ordered AlP0.4As0.6 (R3m) by PET-OMat-S (machine-learned potential) → modulus of rigidity (Hill average) 42.51 GPa, Young's modulus E in the Hill approximation 106.8 GPa, elastic stiffness c11 136.8 GPa, elastic stiffness c12 44.81 GPa, elastic stiffness c13 36.17 GPa, elastic stiffness c33 147.5 GPa
rock salt LiCl, +1.5% biaxial strain in the (110) plane by PBEsol → total energy per atom referenced to zero strain 1.421 meV per atom, half-trace of the in-plane stress tensor (compression negative) 1.085 GPa
CuBiTe2 (R3m) by LDA → electronic DOS in a window of about ±0.2 eV centered on the Fermi energy 0.399 states/eV per atom, ⟨vF⟩ 4.410 10⁵ m/s
Sc2GaAlO6 (Cm) by r2SCAN+D3(BJ)-ATM → theoretical band gap 3.46 eV
Ca2PbSnO6 (I4/m), at 6 GPa by r2SCAN → theoretical min. direct gap 1.937 eV
orthorhombic BaH2 by PBEsol (remark: without LO-TO splitting) → highest Γ-point phonon frequency 968 cm⁻¹
RbAlBr4 (P2_1/c) by HSE06@PBE → theoretical min. direct gap 3.864 eV
ordered PdGe0.25Si0.75 (Pm), +3.6% biaxial strain in the (001) plane by LAK → theoretical band gap 0.00 eV
NaCrO2 (C2/m), +1.5% biaxial strain in the (001) plane by PBEsol → maximum distance from Na to its first-shell neighbors 2.358 angstrom, strain along the (001) plane normal -0.908 %
AgBiCl4, freestanding sheet by HSE06@PBE → IP 7.38 eV
NiFe (P-6m2), -2.4% uniaxial strain along [1-100], other dimensions held by EAM (force field) → total energy per atom referenced to zero strain 5.657 meV per atom, uniaxial stress (tension positive) -7.464 GPa
HfZrTaN3 (P-3m1) by LAK → electronic DOS in a window of about ±0.4 eV centered on the Fermi energy 0.356 states/eV per atom
B1 HgTe by LDA → V/N 26.5 Å³ per atom [lab value: HgTe (F-43m): volume = 33.70 Å³/atom (diffraction)]
SnGeSi (Imm2), +2% uniaxial strain along [100] by LAK → total energy per atom referenced to zero strain 3.621 meV per atom, uniaxial stress (tension positive) 2.140 GPa
Zn5S3Se2 (R3m), +3% shear strain between [11-20] and [1-100] by SevenNet-l3i5 (machine-learned potential) → total energy per atom referenced to zero strain 1.527 meV per atom, σ_shear 0.754 GPa
HfSnCl8 (P2), -4.5% uniaxial strain along [100] by PBE+D3(BJ) → theoretical band gap 2.56 eV
Sn7ZnO8 (Pmm2) by HSE06@PBE → theoretical min. direct gap 1.910 eV
NiCrO4 (Cmcm), +1.6% biaxial strain in the (001) plane by LDA → maximum distance from Ni to its first-shell neighbors 1.975 angstrom, strain along the (001) plane normal -1.427 %
Ge3SnS2Te2 (P4/mmm) by LDA (remark: doubtful: it includes the strain energy of another functional's geometry) → formation enthalpy -0.11 eV atom⁻¹
HfZr2GeO8 (P2/m) by PBEsol (remark: doubtful) → hole conductivity effective mass (directional harmonic mean) 0.911 m_0
Hg2SSe (P-4m2), -0.5% uniaxial strain along [001] by r2SCAN (remark: without LO-TO splitting) → highest Γ-point phonon frequency 223 cm⁻¹
MoS3, sheet, -0.5% biaxial strain in its plane by HSE06 (remark: doubtful: the cell may not be fully relaxed) → electron affinity (EA) 5.54 eV
GdBi2O4I (P4/mmm) by PBEsol → magnetic moment per atom 0.88 Bohr magnetons per atom
CaCd2Sb2 (P-3m1) by r2SCAN → modulus of rigidity (Hill average) 21.96 GPa, Young's modulus E in the Hill approximation 56.62 GPa, elastic stiffness c11 86.34 GPa, elastic stiffness c12 32.71 GPa, elastic stiffness c13 23.87 GPa